Calculated properties

* WMo₃Te₈ (P6̄m2, no. 187): PBE calculated largest energy gap near the Fermi level 0.711 eV, calculated E_LUMO − E_HOMO 0.711 eV
* WMo3S8 (Cm): PET-OMat-S+D3(BJ) (machine-learned potential) (remark: without LO-TO splitting) top zone-centre optical mode 449 1/cm
* Bi2Sb2SeSTe4, sheet: PBE calculated band-gap energy 0.74 eV
* La₃Sc (Imm2, no. 44), Hf_{Sc}, 11.1% Hf: r2SCAN density of states N(E) averaged over approximately E_F ± 0.4 eV 1.539 states/eV per atom
* InGaSeTe (P3m1, no. 156), free-standing 2D crystal, 2 layers: PBE+D3(BJ) (remark: doubtful) ionization energy 5.20 eV
* Hf (hafnium) (P6/mmm, no. 191): PBEsol (remark: doubtful) atomic volume 21.3 Å^3/atom; vs experimental value: Hf (P63/mmc): volume = 22.35 Å³/atom (diffraction)
* LiFe₆Ge₄(0001) slab (R3̄m, no. 166), 6.4 Å film: PBE density of states N(E) averaged over approximately E_F ± 0.2 eV 0.732 states/eV per atom, spin polarization near the Fermi level -26.66 %, largest local magnetic moment (spin contribution) 2.076 μ_B
* Hf₂ZrS₄TeSe (Cm, no. 8): PET-OMAD-S+D3(BJ) (machine-learned potential) atomic volume 22.2 Å^3/atom
* sudovikovite (platinum diselenide), Vac_{Se}⁰, under +1.6% of biaxial strain in the (0001) plane, 27-atom cell, Pt-rich: PET-MAD-S 1.6 (machine-learned potential) (remark: doubtful: it includes the strain energy of another functional's geometry) defect formation enthalpy ΔH_f 1.43 eV
* PtCu₃(111) slab (Pm3̄m, no. 221), 6.5 Å film: PBE (remark: doubtful) density of states N(E) averaged over approximately E_F ± 0.2 eV 0.435 states/eV per atom
* PdNi (Pmmn), (001) surface, 16.2 Å film: vdW-DF-cx (remark: doubtful: it includes the strain energy of another functional's geometry) surface energy per unit area 2.23 J/m²
* Mo₂GeSi₃ (Amm2, no. 38): PBEsol calculated band-gap energy 0.00 eV